Q: What does WC give for F6FeLi3 in No. 162?
A: The maximum site-projected spin moment is 4.120 Bohr magnetons.

Q: What does LDA give for lead replacing gallium (site 2 of 3) in AsGa6N5 in No. 157 (1 in 18)?
A: The maximum site-projected spin moment is 0.117 Bohr magnetons.

Q: What does r²SCAN give for CoAl2O4 in Fd-3m?
A: The maximum site-projected spin moment is 2.623 Bohr magnetons.
In the lab, it shows an ordered moment of 1.9 μB (spinel, for Co, 3 K, neutron powder diffraction).

Task: estimate the r²SCAN result for nitrogen replacing oxygen (site 3 of 5) in GeO7Sc2Si in No. 8 (14.3% N) (remark: doubtful).
Answer: maximum site-projected spin moment 0.581 Bohr magnetons

Q: What does r²SCAN give for a neutral vacant arsenic site in ordered AlP0.75As0.25 in No. 115 (under +1.5% of biaxial strain in the (001) plane, 32-atom cell)?
A: The maximum site-projected spin moment is 0.058 Bohr magnetons.

Q: What does HSE give for copper replacing cadmium (3-fold site) in AsBrCd2 in No. 160 (1 in 14)?
A: The maximum site-projected spin moment is 0.220 Bohr magnetons.

Q: What does r²SCAN give for HfO4V in No. 31?
A: The maximum site-projected spin moment is 1.053 Bohr magnetons.

Task: estimate the r2SCAN+D3(BJ) result for a sheet of VSnS4 in C2/m (2 layers).
Answer: maximum site-projected spin moment 1.074 Bohr magnetons